Compound  Space group  System  Theory  Atomic volume [Å³ per atom]  lab value
Al3PdRh2Zr3  P-62m  -  HSEsol  16.9  -
AgAuF6  R-3  -  DFT (LDA)  14.9  -
MnLaSi3  I4mm  -  HSE12s  17.3  -
In2Bi2S  R-3m  -  vdW-DF2  33.1  -
Ra2Rb2S3  C2/m  -  r2SCAN+D4  43.1  -
Ag3PS4  Pmn2_1  -  r2SCAN+D3(BJ)-ATM  21.0  volume 21.32 Å³/atom (diffraction)
Ga2PN  P4/mmm  -1.2% equibiaxial strain in (001)  DFT-HSE06  13.0  -
In2YKBr6  R3  -  DFT-r2SCAN  38.0  -